compound	space group	system	method	remark	computed band gap [eV]	experiment
(110) NiAl4 surface	I4/mmm	thickness t = 3.9 Å	HSE06	-	0.00	-
(010) RuAl2 surface	Fddd	thickness t = 10.0 Å	HSE03	-	0.00	bulk RuAl2 (Fddd): band gap 0.3 eV (polycrystal, 95% dense, Arrhenius fit of resistivity above 500 K)
Ti3MoN4	C2/m	-	PBEsol	-	0.00	-
cadmium diiodide	P-3m1	2D sheet, 1L	HSE03	-	3.26	bulk CdI2 (phase not stated): band gap 3.48 eV
In2GaPSb2	I-4m2	(100) surface, 10.9 Å film	r2SCAN+SOC	-	0.68	-
Ir3Sn4	-	thin film exposing the (10-11) face, approximately 7 Å thick, with Pb on the outermost Sn sites	r²SCAN	-	0.00	-
(100) titanium(II) telluride surface	Pnma	thickness t = 10.1 Å	HISS+SOC	doubtful	0.45	-
(10-11) Fe3Ge2 surface	R-3m	thickness t = 8.3 Å	r²SCAN	-	0.00	-